ZrIrGa5 [P4/mmm]
functional: GGA-PBEsol
density of states within about 0.2 eV of the Fermi energy: 0.376 states/eV per atom
Hill shear modulus: 50.19 GPa
Young's modulus (Voigt–Reuss–Hill average): 132.7 GPa
single-crystal elastic constant C11: 204.7 GPa
single-crystal elastic constant C12: 58.84 GPa
single-crystal elastic constant C13: 99.27 GPa

CaPdBi [F-43m, #216]
functional: HSE
density of states within about 0.2 eV of the Fermi energy: 0.548 states/eV per atom
mean Fermi speed: 6.269 10⁵ m/s

Zn3Al2S5Se [R3, #146], (0001) in-plane biaxial strain of -0.5%
functional: GGA-PBEsol
wavenumber of the lowest-lying optical phonon at the Brillouin zone centre (negative if imaginary): 74.70 1/cm
mean electronic dielectric constant ε_∞: 5.778
static refractive index n(0) averaged over directions: 2.404
extraordinary minus ordinary refractive index: 0.030

In3BN3P [P3m1, #156], +2% biaxial (11-20) strain at constant perpendicular cell length
functional: optB88-vdW
strain energy per atom: 11.20 meV/atom
⟨σ_∥⟩ (tension positive): 5.508 GPa

Mg4Zn4S7Se [P3m1]
functional: r²SCAN
remark: without LO-TO splitting
highest-frequency Γ mode without LO–TO splitting: 412 1/cm

CaF2 [P42/mnm, #136]
functional: r²SCAN+D4
calculated energy gap: 7.6 eV
observed: CaF2 (Fm-3m): band gap 12.0 eV (298 K)

Sc2N [P-3m1, #164]
functional: HSE
wavenumber of the lowest-lying optical phonon at the Brillouin zone centre (negative if imaginary): 206.5 1/cm

MgCu2ZnGa2 [P-3m1], on the lattice of MgIr2ZnGa2
functional: r²SCAN
mean nearest-neighbor separation: 2.559 Å
mean distance d_avg of the 14 nearest atoms from the Cu site: 2.894 Å

In3Au4Sn [Im-3m, #229]
functional: GGA-PBEsol
formation energy: -0.1 eV per atom

ZrSe3 [P21/m, #11], +2% [010] uniaxial strain
functional: HSE06+D3(BJ)
cell volume per atom: 23 Å3/atom
observed: unstrained ZrSe3 (P21/m): volume 23.89 Å³/atom (diffraction)

SrLaCdIn [F-43m, #216]
functional: GGA-PBEsol
cell volume per atom: 30 Å3/atom

delafossite PdCoO2, (0001) in-plane biaxial strain of -1.2%
functional: GGA-PBEsol
wavenumber of the lowest-lying optical phonon at the Brillouin zone centre (negative if imaginary): 160.5 1/cm

BaCu2GeS3Se [P1, #1]
functional: rVV10
remark: doubtful: it includes the strain energy of another functional's geometry
formation energy: -0.8 eV per atom

Sc3PdGa3Ge2 [P-62m, #189]
functional: LAK
cell volume per atom: 18 Å3/atom

ScAgSeTe [R-3m, #166], at 1 GPa
functional: r²SCAN
lattice parameter a: 4.407 Å
cell parameter along the c axis: 34.91 Å
calculated density: 6.098 g/cm3
mean nearest-neighbor separation: 2.754 Å
minimum distance from Se to its nearest neighbors: 2.664 Å
longest Se bond length in the first coordination shell: 2.834 Å

Ru2PtAl3 [Cmmm, #65]
functional: HSE03
density of states within about 0.2 eV of the Fermi energy: 0.163 states/eV per atom